Calculated properties

## MoVS4 (space group #10)
HSE06+D3(BJ) results
volume: 16 Å³ per atom

## Mg6Pd2Ga (space group #164)
WC results
density of states within about 0.2 eV of the Fermi level: 0.293 states/eV per atom

## Zn4SeTe3 (space group P4/mmm)
HSE06 hybrid DFT results
formation energy: -0.3 eV per atom

## InGa2PSb2 (space group #119)
HSE06 hybrid DFT results
formation energy: -0.2 eV per atom

## ST12 Ge, under biaxial strain of +3% in the (001) plane
r2SCAN meta-GGA results
volume: 22 Å³ per atom
expt.: unstrained Ge (P43212): volume = 20.45 Å³/atom (diffraction)

## KTlTeSe4 (space group #8)
r2SCAN meta-GGA results
remark: doubtful
hole mass (harmonic mean over directions): 0.719 m_e

## wurtzite CdSe (space group P63mc), at 2 GPa
r2SCAN+D4 results
volume: 28 Å³ per atom
expt.: CdSe (P63mc) at ambient pressure: volume = 28.05 Å³/atom (diffraction)

## Ag2GeS3 (space group #9), under biaxial strain of -1% in the (010) plane
PET-OMAD-S (machine-learned potential) results
energy relative to the unstrained cell: 1.197 meV/atom
mean in-plane stress, positive in tension: -0.871 GPa